Calculated properties

SevenNet-l3i5 (machine-learned potential) gives TaSiC2 (space group P3m1) (-1% biaxial strain in the (10-10) plane) a volume of 12.2 Å3/atom. DFT-PBEsol predicts that cassiterite (tin(IV) oxide) has a volume of 12.2 Å3/atom. In experiments on it, the volume is 11.91 Å³/atom (diffraction). DFT-PBEsol gives Al2YLaO6 (space group I-42m) (+1% uniaxial strain along [001]) a volume of 10.5 Å3/atom. optB88-vdW predicts that ordered InSe0.5S0.5 (space group R3m) has a volume of 28.8 Å3/atom. PET-OMat-S (machine-learned potential) predicts that half-Heusler CoTiAs (at 2.5 GPa) has a volume of 14.5 Å3/atom. DFT-PBE gives V3S4 (space group C2/m) (spins alternating (010) planes) a volume of 15.6 Å3/atom. In experiments on V3S4 (C2/m), the volume is 15.62 Å³/atom (diffraction). PET-OMAD-S+D3(BJ) (machine-learned potential) predicts that Mg2AsCl (space group R3m) (+2.25% uniaxial strain along [0001]) (remark: doubtful: it relaxed to a cell whose proportions differ from the given one's by over 8%) has a volume of 24.6 Å3/atom. PET-MAD-S 1.6+D3(BJ) (machine-learned potential) predicts that Al3YN4 (space group Pm) has a volume of 12.1 Å3/atom. DFT-PBE gives NiSrOTe (space group Cmcm) a volume of 23.1 Å3/atom. PBE+D3(BJ) gives dialuminum triselenide (space group P-3m1) a volume of 21.4 Å3/atom. In the lab, Al2Se3 (Cc) shows a volume of 24.63 Å³/atom (diffraction). PET-OMat-S (machine-learned potential) gives PdPtSi2 (space group P2_1/m) (-0.5% uniaxial strain along [100]) a volume of 15.2 Å3/atom. optB88-vdW gives SbTaCl8 (space group Cmmm) (at 2 GPa) a volume of 25.1 Å3/atom. PBEsol+U gives MgZnO2 (space group P3m1) (at 6 GPa) a volume of 11.4 Å3/atom. DFT-r2SCAN predicts that LaB6 (space group Pm-3m) has a volume of 10.2 Å3/atom. In experiments on LaB6 (Pm-3m), the volume is 10.26 Å³/atom (diffraction). DFT-r2SCAN gives Al3Ta2 (space group P4/m) a volume of 16.2 Å3/atom. SCAN gives palladium (space group Fm-3m) a volume of 14.9 Å3/atom. Experimentally, it has a volume of 14.75 Å³/atom (diffraction). SevenNet-l3i5 (machine-learned potential) predicts that ordered Ba0.5Ca0.5Al3.5Ga0.5 (space group P2) (-2% biaxial strain in the (010) plane) has a volume of 22.2 Å3/atom. DFT (LDA) predicts that CuAlO2 (space group R3m) has a volume of 10.6 Å3/atom. Measurements on CuAlO2 (R-3m) find a volume of 10.04 Å³/atom (diffraction). Tersoff (force field) gives zinc-blende GaN (space group F-43m) (+0.75% uniaxial strain along [111]) a volume of 11.4 Å3/atom. Experiment gives unstrained GaN (P63mc) a volume of 11.52 Å³/atom (diffraction). SevenNet-0 (machine-learned potential) predicts that ordered Hf0.25Zr0.75O2 (space group Amm2) (-3% biaxial strain in the (001) plane) has a volume of 11.1 Å3/atom. WC predicts that LuSF (space group R-3m) has a volume of 18.0 Å3/atom. As measured, it has a volume of 18.72 Å³/atom (diffraction). DFT-PBEsol gives WO3 (space group P21/c) a volume of 13.6 Å3/atom. When WO3 (P4/nmm) is measured, the volume is 13.83 Å³/atom (diffraction). DFT-PBEsol gives ordered GeZr0.5Hf0.5O3 (space group Pmm2) (at 3 GPa) a volume of 13.3 Å3/atom. PET-OMAD-S (machine-learned potential) gives ZrSiO4 (space group Cmmm) (at 3 GPa) a volume of 10.1 Å3/atom. In experiments on ZrSiO4 (I41/amd) at ambient pressure, the volume is 10.91 Å³/atom (diffraction).